First-principles data

According to DFT (r2SCAN), SrPt<sub>2</sub>Sb<sub>2</sub> (space group P4/nmm) has a ρ<sub>calc</sub> of 10.2 g cm⁻³.
At the r2SCAN+rVV10 level, Fr<sub>2</sub>UO<sub>2</sub>S<sub>2</sub> (space group C2/m) shows an electron band mass of 9.70 m0.
At the hybrid DFT (HSE06) level, LaIrBr (space group P-3m1) shows a computed fundamental gap including spin–orbit effects of 0.00 eV.
At the DFT (r2SCAN) level, Hf<sub>4</sub>NiZn<sub>3</sub> (space group P4/mmm) shows a modulus of rigidity of 48.4 GPa, a Young's modulus (Y) of 129 GPa, a lateral contraction ratio ν of 0.33, a ρ<sub>calc</sub> of 11.7 g cm⁻³, a bulk modulus B of 130 GPa and a universal elastic anisotropy index of 1.2.
According to hybrid DFT (HSE06), Cs<sub>3</sub>VOF<sub>5</sub> (space group I4mm) has a largest sphere-integrated V moment magnitude of 0.74 μB.
At the r2SCAN+rVV10 level, Ce2CuBr8 (space group P1) shows a ΔH<sub>f</sub> of -1.67 eV/atom.
At the r2SCAN+rVV10 level, BaSrMnTe<sub>3</sub> (space group Cmcm) shows a Ba 5p PDOS per atom integrated over occupied states of 6.0, a barycentre of the filled part of the Ba 5p band referenced to the valence band edge E<sub>v</sub> of -13.00 eV, a Mn 3d PDOS per atom integrated over occupied states of 5.4, a barycentre of the filled part of the Mn 3d band referenced to the valence band edge E<sub>v</sub> of -2.81 eV, a Te 5s PDOS per atom integrated over occupied states of 1.8 and a barycentre of the filled part of the Te 5s band referenced to the valence band edge E<sub>v</sub> of -9.97 eV.
At the r2SCAN+U level, NaIn<sub>2</sub>VF<sub>6</sub> (space group R-3m) shows a V–F nearest-neighbor distance of 1.95 Å, a Na–F nearest-neighbor distance of 2.28 Å and an In–F nearest-neighbor distance of 2.87 Å.
According to DFT (r2SCAN), Ni<sub>6</sub>GaAl<sub>2</sub> (space group P-3m1) has an optical absorption per unit volume of a small spherical particle in water between 400 and 700 nm of 25 μm²/μm³ and an optical absorption per unit volume of a small spherical particle in water between 700 and 1350 nm of 5.7 μm²/μm³.
According to r2SCAN+rVV10, YZrTe<sub>3</sub> (space group P2<sub>1</sub>/m) has a Zr–Te nearest-neighbor distance of 2.89 Å and an Y–Te nearest-neighbor distance of 3.07 Å.
According to DFT (r2SCAN), TaMnGe (space group Pnma) has a net magnetization of 0.57 T and a DOS spin polarization at E<sub>F</sub> of -16 %.
According to DFT (r2SCAN), V<sub>3</sub>Fe<sub>4</sub>Zn (space group R-3m) has a V-3d N(E<sub>F</sub>) per eV per V atom of 0.56, a Fe-3d N(E<sub>F</sub>) per eV per Fe atom of 0.95 and a Zn-3d N(E<sub>F</sub>) per eV per Zn atom of 0.022.
At the r2SCAN+U level, Cs<sub>3</sub>SrMn<sub>2</sub>F<sub>9</sub> (space group P-3m1) shows a Cs 5p PDOS per atom integrated over occupied states of 5.9, a barycentre of the filled part of the Cs 5p band referenced to the valence band edge E<sub>v</sub> of -6.87 eV, a Mn 3d PDOS per atom integrated over occupied states of 5.1, a barycentre of the filled part of the Mn 3d band referenced to the valence band edge E<sub>v</sub> of -1.48 eV, a F 2p PDOS per atom integrated over occupied states of 5.8 and a barycentre of the filled part of the F 2p band referenced to the valence band edge E<sub>v</sub> of -3.42 eV.
According to DFT (r2SCAN), Ba2PdIn4Ga3 (space group P-4m2) has a plasma energy ħω_p of 3.93 eV, a r.m.s. Fermi speed of 5.35 ×10⁵ m/s, a ρλ of 20.2 ×10⁻¹⁶ Ω m², a lowest Drude plasma frequency of 3.08 eV, a maximum plasma frequency of 4.29 eV and a ρλ product along the best axis of 16.9 ×10⁻¹⁶ Ω m².
According to DFT (r2SCAN), Cs<sub>4</sub>LiPu<sub>3</sub>O<sub>12</sub> (space group Fmm2) has an electron effective mass m<sub>n</sub>* (density of states) of 7.2 m0, an effective density of states for electrons at T = 300 K of 4.9e+20 per cm³, an energy separation to the next conduction band of the same spin of 0.00 eV, a density-of-states mass m<sub>d</sub>* for holes of 15 m0, an effective density of states at the valence band edge at 300 K of 1.5e+21 per cm³ and a VB1–VB2 splitting in the spin channel of the VBM of 0.03 eV.
According to r2SCAN+rVV10, Sr<sub>2</sub>AgCl<sub>6</sub> (space group P2<sub>1</sub>/c) has a net magnetization of 0.051 T.
According to DFT (r2SCAN), LaYNiIr (space group Amm2) has a ρλ product along the least favorable axis of 17.9 ×10⁻¹⁶ Ω m².
According to DFT (r2SCAN), Nb<sub>3</sub>CoC (space group Cmcm) has a ΔH<sub>f</sub> of -0.36 eV/atom.
According to r2SCAN+rVV10 shifted to the HSE06 gap, CdPuCl<sub>6</sub> (space group C2/m) has a refractive index extrapolated to infinite wavelength of 1.90, a high-frequency dielectric constant of 3.60, a real part of the complex refractive index at 589 nm of 1.97, a Δn (long-wavelength limit) of 0.108, a birefringence at a wavelength of 589 nm of 0.157 and a direct absorption onset at α = 1 μm⁻¹ of 2.63 eV.
According to r2SCAN+rVV10, Ca<sub>2</sub>GeTe<sub>4</sub> (space group Pnma) has an average Bader volume per Ca atom of 15.0 Å^3, an average Bader volume per Ge atom of 20.4 Å^3 and an average Bader volume per Te atom of 49.7 Å^3.
According to r2SCAN+rVV10, In<sub>2</sub>Ta<sub>3</sub>Cl<sub>9</sub> (space group C2/m) has a zz component of the In electric-field-gradient tensor in its principal axis system of 4.17 ×10²¹ V/m², a η of the EFG at In of 0.65, a size of the In NMR quadrupolar coupling C<sub>Q</sub> of 77.8 MHz and a highest nuclear quadrupole resonance frequency of indium of 12.5 MHz.
At the r2SCAN+rVV10 level, La<sub>4</sub>Y<sub>3</sub>ScSe<sub>8</sub> (space group R-3m) shows an unscreened free-electron (Drude) plasma energy of 5.02 eV, a lowest principal unscreened plasma frequency of 4.93 eV, a lowest plasmon energy of 11.62 eV, a plasmonic quality factor −ε<sub>1</sub>/ε<sub>2</sub> at 633 nm of 0.90, a fraction of incident sunlight absorbed by an opaque specimen of 39 % and a fraction of daylight transmitted by a 10-nm-thick film of 72 %.
At the DFT (r2SCAN) level, Cs<sub>4</sub>KAg<sub>3</sub>F<sub>12</sub> (space group I4/mmm) shows a basal-plane hole effective mass of 1.6 m0 and a hole effective mass along the c axis of 9.6 m0.
At the DFT (r2SCAN) level, IrPt<sub>3</sub>Sb<sub>8</sub> (space group R-3) shows an Ir-5d N(E<sub>F</sub>) per eV per Ir atom of 0.22, a Pt-5d N(E<sub>F</sub>) per eV per Pt atom of 0.053, a Sb-5s N(E<sub>F</sub>) per eV per Sb atom of 0.016 and a Sb-5p N(E<sub>F</sub>) per eV per Sb atom of 0.34.
At the r2SCAN+rVV10 level, the 119Sn Mössbauer spectrum of Bi<sub>2</sub>SnS<sub>4</sub> (space group Pnma) shows a Sn Mössbauer isomer shift with respect to CaSnO<sub>3</sub> or SnO<sub>2</sub> of 3.64 mm/s, a QS(Sn) of 0.90 mm/s, a zz component of the Sn electric-field-gradient tensor in its principal axis system of -10.8 ×10²¹ V/m² and a η of the EFG at Sn of 0.00.
At the r2SCAN+rVV10 level, C<sub>6</sub>H<sub>5</sub>Cl<sub>3</sub>Se (space group P-1) shows a conduction-band effective mass at 2° from the a axis of 0.44 m0, a conduction-band effective mass at 2° to the b direction of 9.2 m0 and a conduction-band effective mass normal to the (001) plane of 33 m0.
At the r2SCAN+rVV10 level, AuInBi (space group C2/m) shows an optical absorption per unit volume of a small spherical particle in water between 400 and 700 nm of 13 μm²/μm³ and an optical absorption per unit volume of a small spherical particle in water between 700 and 1350 nm of 2.6 μm²/μm³.
At the r2SCAN+U level, MnFe<sub>2</sub>F<sub>8</sub> (space group I-42m) shows an average Bader volume per Mn atom of 9.9 Å^3, an average Bader volume per Fe atom of 7.3 Å^3 and an average Bader volume per F atom of 12.6 Å^3.
In experiments on NaCrSe2 (R-3m), the saturation moment per atom is 0.75 μB (single crystal, in a saturating field, 2 K, SQUID magnetometry). According to DFT (r2SCAN), NaCrSe<sub>2</sub> (space group R-3m) has a net magnetization of 0.75 μB/atom.
At the DFT (r2SCAN) level, AgIn3 (space group P4/mmm) shows an ε″ (interband, 0.5 eV) of 75, an ε″ (interband, 0.75 eV) of 101, an ε″ (interband, 1 eV) of 75, an ε″ (interband, 1.25 eV) of 43, an ε″ (interband, 1.5 eV) of 33 and an ε″ (interband, 2 eV) of 15.
At the DFT (r2SCAN) level, Cs3NaPu2O9 (space group P-3m1) shows a basal-plane hole effective mass of 3.8 m0 and a hole effective mass along the c axis of 3.9 m0.
At the hybrid DFT (HSE06) level, FeV(PO<sub>4</sub>)<sub>2</sub> (space group P1) shows a largest sphere-integrated Fe moment magnitude of 4.01 μB and a largest sphere-integrated V moment magnitude of 1.59 μB.